Simulation summary

BiBeNa (P63/mmc, no. 194) was studied in BEEF-vdW (remark: without LO-TO splitting), where its highest optical phonon frequency at Γ equals 471 cm^-1. Al3Co4W (I4/mmm, no. 139) was studied in DFT (PBEsol) (remark: without LO-TO splitting), where its highest optical phonon frequency at Γ equals 387 cm^-1. In2Rh (Fm-3m, no. 225) (on the lattice of AuIn2) was studied in DFT (PBEsol) (remark: without LO-TO splitting), where its highest optical phonon frequency at Γ equals 117 cm^-1. Al2Ru3W (P4/mmm, no. 123) was studied in optB88-vdW (remark: without LO-TO splitting), where its highest optical phonon frequency at Γ equals 347 cm^-1. MgZrNi4 (F-43m) was studied in hybrid DFT (HSE06) (remark: without LO-TO splitting), where its highest optical phonon frequency at Γ equals 355 cm^-1. Within DFT (PBEsol), ZnMg2PbSe4 (Pm, no. 6) (remark: without LO-TO splitting) is found to have a highest optical phonon frequency at Γ of 281 cm^-1. Within WC, rock-salt ScN (Fm-3m, no. 225) (+4.5% uniaxial strain along [111]) (remark: without LO-TO splitting) is found to have a highest optical phonon frequency at Γ of 290 cm^-1. In experiments on ScN (Fm-3m), the highest zone-centre phonon is 340.7 cm⁻¹ (film, spectroscopic ellipsometry). Within hybrid DFT (HSE06), CdPd (Pm-3m, no. 221) (remark: without LO-TO splitting) is found to have a highest optical phonon frequency at Γ of 159 cm^-1. rutile NbO2 (P42/mnm, no. 136) (at 2.5 GPa) was studied in hybrid DFT (HSE06) (remark: without LO-TO splitting), where its highest optical phonon frequency at Γ equals 672 cm^-1. Within DFT (r2SCAN), PbZnCu2Se4 (I-4, no. 82) (remark: without LO-TO splitting) is found to have a highest optical phonon frequency at Γ of 200 cm^-1. Within DFT (r2SCAN), GaCr3 (Fm-3m, no. 225) (remark: without LO-TO splitting) is found to have a highest optical phonon frequency at Γ of 268 cm^-1. ZrV5C6 (P4/mmm) was studied in DFT (PBEsol) (remark: without LO-TO splitting), where its highest optical phonon frequency at Γ equals 734 cm^-1. Within SevenNet-0 (machine-learned potential), VCdAg2Te4 (I-42m, no. 121) (-0.5% uniaxial strain along [001]) (remark: without LO-TO splitting) is found to have a highest optical phonon frequency at Γ of 202 cm^-1. GaIn2Te3 (P-3m1, no. 164) was studied in DFT (PBEsol) (remark: without LO-TO splitting), where its highest optical phonon frequency at Γ equals 123 cm^-1. TaSi4C5 (Cm, no. 8) was studied in PET-OMat-S (machine-learned potential) (remark: without LO-TO splitting), where its highest optical phonon frequency at Γ equals 978 cm^-1. Within DFT (PBEsol), ZrGe2 (P6222, no. 180) (remark: without LO-TO splitting) is found to have a highest optical phonon frequency at Γ of 237 cm^-1. RhRuYAs2 (I-4m2, no. 119) was studied in DFT (PBEsol) (remark: without LO-TO splitting), where its highest optical phonon frequency at Γ equals 290 cm^-1. Within PET-MAD-S 1.6 (machine-learned potential), Au2SrBa4S7O (Cm, no. 8) (remark: without LO-TO splitting) is found to have a highest optical phonon frequency at Γ of 476 cm^-1. Within DFT (PBEsol), AgSr2Ba2 (P4/mmm, no. 123) (remark: without LO-TO splitting) is found to have a highest optical phonon frequency at Γ of 136 cm^-1. RuVGe (P-6m2, no. 187) was studied in hybrid DFT (HSE06) (remark: without LO-TO splitting), where its highest optical phonon frequency at Γ equals 298 cm^-1. Within DFT (PBEsol), B2NAs (I-42d) (remark: without LO-TO splitting) is found to have a highest optical phonon frequency at Γ of 876 cm^-1. Within DFT (PBEsol), AgScSe2 (P-421m, no. 113) (remark: without LO-TO splitting) is found to have a highest optical phonon frequency at Γ of 222 cm^-1. Within MACE-MPA-0 (machine-learned potential), SnMn3Nb2 (R-3m, no. 166) (remark: without LO-TO splitting) is found to have a highest optical phonon frequency at Γ of 332 cm^-1. B2 AlPd (-1.2% biaxial strain in the (001) plane) was studied in DFT (PBEsol) (remark: doubtful: the k-mesh, or the interpolation on it, may be too coarse; without LO-TO splitting), where its highest optical phonon frequency at Γ equals 244 cm^-1. Within PET-OMAD-S (machine-learned potential), La2CdSi2 (Immm) (remark: without LO-TO splitting) is found to have a highest optical phonon frequency at Γ of 356 cm^-1. Within DFT (r2SCAN), AgCs2Cl7 (I4/mmm, no. 139) (+0.8% uniaxial strain along [001]) (remark: without LO-TO splitting) is found to have a highest optical phonon frequency at Γ of 352 cm^-1. Within BEEF-vdW, ZnPt3CaSr (R3m, no. 160) (remark: without LO-TO splitting) is found to have a highest optical phonon frequency at Γ of 203 cm^-1. Within r2SCAN+D3(BJ), stibnite (Sb2S3) (remark: without LO-TO splitting) is found to have a highest optical phonon frequency at Γ of 345 cm^-1. Within hybrid DFT (HSE06), CsF2 (I4/mmm, no. 139) (+5.4% shear strain between [110] and [001]) (remark: doubtful: the cell may not be fully relaxed; without LO-TO splitting) is found to have a highest optical phonon frequency at Γ of 305 cm^-1. Sr2Au (Pnnm) (+2.4% biaxial strain in the (010) plane, other dimensions held) was studied in DFT (r2SCAN) (remark: without LO-TO splitting), where its highest optical phonon frequency at Γ equals 121 cm^-1. AlRuMo2 (Immm, no. 71) was studied in MACE-MPA-0 (machine-learned potential) (remark: without LO-TO splitting), where its highest optical phonon frequency at Γ equals 284 cm^-1. GeTe (Cmcm) was studied in r2SCAN+D3(BJ) (remark: without LO-TO splitting), where its highest optical phonon frequency at Γ equals 270 cm^-1. In experiments on GeTe (rhombohedral, R3m), the highest zone-centre phonon is 122 cm⁻¹ (A1 mode, Raman).